Simulation summary

Cs2SrMgBr6 in No. 225
functional: MACE-MPA-0 (machine-learned potential)
formation energy from the elements: -1.97 eV/atom

Rb4SeTe in No. 166
functional: PET-OMat-S (machine-learned potential)
remark: without LO-TO splitting
highest-frequency Γ mode without LO–TO splitting: 96 cm^-1

FrK3I4 in No. 65
functional: DD-RSH-CAM
calculated minimum direct band gap: 6.311 eV

Ta2V4CN2 in No. 5, using the Ta2Nb4CN2 cell parameters
functional: DFT-r2SCAN
average nearest-neighbour interatomic distance: 2.108 Å
average distance from the V site to its 3 nearest neighbors: 2.156 Å

LaCN2F in No. 63
functional: DFT-r2SCAN
Hill-averaged shear modulus G_H: 42.26 GPa
Young's modulus (Voigt–Reuss–Hill average): 111.9 GPa
ν_VRH: 0.324
polycrystalline longitudinal elastic wave velocity v_l: 5.710 km s⁻¹
speed of sound (shear waves, polycrystal): 2.917 km s⁻¹

Ti2Ta2SeS in No. 74
functional: HSE06+D3(BJ)
formation energy from the elements: -1.02 eV/atom

In3BiTe2 in C2/m
functional: PET-OMAD-S (machine-learned potential)
maximum phonon frequency at Γ (simulation cell): 117.7 cm^-1

Ti6PtGa in No. 200
functional: MS-B86bl
electronic DOS in a window of about ±0.2 eV centered on the Fermi energy: 1.213 states/eV per atom

SrB2C2 in No. 140
functional: mTASK
directionally averaged hole effective mass (harmonic mean): 0.537 m_0

Mg3HgO4 in No. 47
functional: DFT-PBEsol
bulk modulus K: 150 GPa

RaBa2Se3 in No. 164
functional: DFT-r2SCAN
maximum phonon frequency at Γ (simulation cell): 153.6 cm^-1

AlN, [0001]–[1-100] shear strain: +1.5%
functional: DFT-HSE06
calculated electronic band gap: 5.63 eV
lab value: unstrained AlN (wurtzite, P63mc): band gap = 6.2 eV (300 K, direct)

W5Fe in No. 123
functional: EAM (force field)
remark: without LO-TO splitting
highest-frequency Γ mode without LO–TO splitting: 228 cm^-1

FeN in No. 139
functional: DFT-PBEsol
electronic DOS in a window of about ±0.4 eV centered on the Fermi energy: 1.137 states/eV per atom
maximum phonon frequency at Γ (simulation cell): 413.5 cm^-1
largest on-site spin moment: 1.949 μB

HfSi2GeO8 in Cmm2
functional: DSH
calculated minimum direct band gap: 6.145 eV

NaLaSnO4 in P4/nmm
functional: evGW0@r²SCAN
calculated minimum direct band gap: 4.515 eV

MgMn2Hg2Te5 in No. 44
functional: DFT-PBEsol
remark: not the ground state
Hill-averaged shear modulus G_H: 11.70 GPa
Young's modulus (Voigt–Reuss–Hill average): 32.07 GPa
largest on-site spin moment: 4.350 μB
ν_VRH: 0.371
polycrystalline longitudinal elastic wave velocity v_l: 3.081 km s⁻¹
speed of sound (shear waves, polycrystal): 1.395 km s⁻¹

CuZn2Al in No. 25
functional: DFT-PBEsol
electronic DOS in a window of about ±0.2 eV centered on the Fermi energy: 0.238 states/eV per atom
mean Fermi speed: 8.605 10⁵ m/s
Hill-averaged shear modulus G_H: 34.40 GPa
Young's modulus (Voigt–Reuss–Hill average): 93.40 GPa
Drude ħω_p (rms average over x, y and z): 6.689 eV
direction-averaged resistivity scaling figure of merit (ρ_0λ): 12.05 10⁻¹⁶ Ω m²

Pt2Pd3Li in No. 123
functional: r²SCAN+SOC
V/N: 14.4 Å^3/atom

Zr2ZnGa in No. 123
functional: optB86b-vdW
remark: doubtful: it includes the strain energy of another functional's geometry
formation energy from the elements: -0.42 eV/atom

SnSi7 in Cm, +0.8% biaxial strain in the (001) plane
functional: DFT-HSE06
calculated minimum direct band gap: 1.067 eV
ΔE vs. the undeformed cell: 1.562 meV/atom
average in-plane normal stress (+ tensile, − compressive): 1.430 GPa

ZrS in P4/nmm, +0.8% biaxial strain in the (110) plane
functional: TM
V/N: 17.9 Å^3/atom
lab value: unstrained ZrS (P4/nmm): volume = 19.88 Å³/atom (diffraction)

TiSSe in No. 31
functional: r²SCAN+D3(BJ)
frequency of the lowest Γ-point optical mode (negative values denote imaginary frequencies): 21.25 cm^-1

AuAlS2 in I-42d
functional: rSCAN
CBM effective mass: 0.20 m_0

Zr4AsP in No. 74
functional: MACE-MPA-0 (machine-learned potential)
V/N: 18.6 Å^3/atom

Ba2LuO3F in No. 129
functional: SevenNet-l3i5+D3(BJ) (machine-learned potential)
V/N: 18.1 Å^3/atom

Zr3MoC2N2 in No. 187
functional: PET-OMAD-S (machine-learned potential)
formation energy from the elements: -1.22 eV/atom

HfSSe in No. 156, +2% (0001) biaxial strain, out-of-plane dimension fixed
functional: rVV10
ΔE vs. the undeformed cell: 8.777 meV/atom
average in-plane normal stress (+ tensile, − compressive): 2.786 GPa

Ba3Ti2S7 in No. 139, at p = 0.5 GPa
functional: optB88-vdW
electronic DOS in a window of about ±0.4 eV centered on the Fermi energy: 0.242 states/eV per atom

BeRuTi2 in No. 123
functional: WC
electronic DOS in a window of about ±0.4 eV centered on the Fermi energy: 0.493 states/eV per atom

Sc2AuIn in No. 123
functional: DFT-PBEsol
bulk modulus K: 92 GPa

Ti4Pt4Pb3Si in No. 38
functional: PET-OMAD-S (machine-learned potential)
formation energy from the elements: -0.62 eV/atom